Simulation summary

According to HSE06 hybrid DFT, CoTi2Si2 (C2/m) has a DOS near E$_F$ (about ±0.2 eV) of 0.475 states/eV per atom.
At the r²SCAN-L level, Au$_3$AgIn$_3$Sb$_2$ (C222) (remark: doubtful: it includes the strain energy of another functional's geometry) shows an energy relative to the I-4m2 ordering of 2.185 meV per atom.
According to SCAN+rVV10, trigonal selenium ([11-20], [0001] shear strain component = +3%) (remark: doubtful: it relaxed to a cell whose proportions differ from the given one's by over 8%) has a hole effective mass m$_h$* harmonically averaged over directions of 0.339 m0, a median ħω of optical transitions of 3.406 eV, a strain energy of 1.737 meV per atom and a shear stress τ of 0.674 GPa. When unstrained Se (trigonal, P3121) is measured, the hole mass is 1.4 m_e (density-of-states).
According to GGA-PBEsol, Co2Ag2Ir3 (Cm) (-1.6% biaxial strain in the (001) plane) has a cell volume per atom of 13.6 Å³ per atom.
According to r²SCAN+D3(BJ), C$_{14}$H$_{12}$F$_{12}$I$_2$N$_2$ (P-1) (at 2 GPa) has a longest I bond length in the first coordination shell of 2.161 Å and a relative volume change of -11.96 %.
At the r2SCAN meta-GGA level, L12 PdCu$_3$ ([110] axis strained uniaxially by +0.75%) shows a cell volume per atom of 12.5 Å³ per atom. When unstrained PdCu3 (Pm-3m) is measured, the volume is 12.56 Å³/atom (diffraction).
According to DFT-LDA, C$_4$H$_6$N$_2$S$_3$ (P2$_1$/c) has an effective mass of electrons of 2.46 m0.
At the SevenNet-l3i5 (machine-learned potential) level, ordered ScTe$_{0.5}$Se$_{0.5}$ (P1) shows a polycrystalline shear modulus in the Voigt-Reuss-Hill approximation of 31.70 GPa, an isotropic Young's modulus in the Voigt–Reuss–Hill (VRH) scheme of 83.24 GPa, a highest Γ-point phonon frequency of the simulation cell of 218.9 cm^-1, a relative energy taking the R3m atomic ordering with 40% unlike-species pairs as zero of 31.11 meV per atom, a polycrystalline Poisson's ratio ν (Hill average) of 0.313 and a longitudinal sound velocity v$_l$ (polycrystalline) of 4.686 km s⁻¹.
At the HISS level, wurtzite zinc selenide (ε = -2.25% along [1-100], all other strain components zero) shows a calculated minimum vertical band gap of 2.925 eV, a hole effective mass m$_h$* harmonically averaged over directions of 0.382 m0, a strain energy of 4.096 meV per atom and a longitudinal stress in uniaxial tension (+) or compression (−) of -2.603 GPa. As measured, unstrained ZnSe (wurtzite, P63mc) has a band gap of 2.79 eV (0 K). As measured, unstrained ZnSe (zincblende, F-43m) has a hole mass of 0.6 m_e.
According to GGA-PBEsol, HgInAsSe (R3m) has a unit-cell edge length a of 4.321 Å, a lattice parameter c of 21.23 Å, a density of 6.810 g/cm3, an average nearest-neighbor distance of 2.604 Å, a shortest Se nearest-neighbour distance of 2.632 Å and a longest Se bond length in the first coordination shell of 2.704 Å.
According to Stillinger-Weber (force field), Zn$_2$HgSe$_2$Te (Cm) (remark: without LO-TO splitting) has a highest phonon wavenumber at q = 0 (without LO–TO splitting) of 318 cm^-1.
At the PET-OMat-S (machine-learned potential) level, Co3PdTe8 (C2/m) shows a cell volume per atom of 23.8 Å³ per atom.
At the TM level, corundum-type vanadium sesquioxide shows a net magnetization of 0.80 μ_B/atom.
At the r²SCAN+D3(BJ) level, C$_8$H$_7$SbO$_2$ (P2$_1$) shows a calculated energy gap of 2.32 eV.
According to vdW-DF3-opt2, ZnAl$_2$C (R-3m) has a calculated energy gap of 0.00 eV.
At the GGA-PBEsol level, MgCoAu$_2$B (P4/mmm) shows a cell volume per atom of 14.3 Å³ per atom.
According to r2SCAN meta-GGA, MgHg2ZnSe4 (R3m) has a cell volume per atom of 27.0 Å³ per atom.
According to HSE06 hybrid DFT, SrLaPSe (R3m) has a ΔH$_f$ of -1.96 eV per atom.
At the r2SCAN meta-GGA level, YTaO4 (Cmc21) shows a polycrystalline transverse sound velocity of 3.267 km s⁻¹ and a θ$_D$ from the mean sound velocity of 457.0 K.
At the DFT-LDA level, AgSc$_4$AlSe$_8$ (P-42m) (ε = +2.4% along [100], all other strain components zero) (remark: doubtful) shows an effective mass of electrons of 1.73 m0.
At the HSE06 hybrid DFT level, Mn$_3$Fe$_3$Pt$_2$Ni$_2$ (P4mm) (remark: doubtful: it relaxed to a cell whose proportions differ from the given one's by over 8%) shows a cell volume per atom of 13.7 Å³ per atom.
According to HSE06+D3(BJ), HfNAt (Pmmn) has a ΔH$_f$ of -1.68 eV per atom.
According to HSE06 hybrid DFT, Pd$_3$Ni$_3$Ag$_2$AuSn$_6$ (R3) ((10-10) plane strained biaxially by -2%) has a DOS near E$_F$ (about ±0.4 eV) of 0.269 states/eV per atom, a strain energy of 8.261 meV per atom and an average in-plane stress (tensile positive) of -4.169 GPa.
According to r2SCAN meta-GGA, AgAuCdO$_2$ (C2/c) has an effective mass of electrons of 1.07 m0.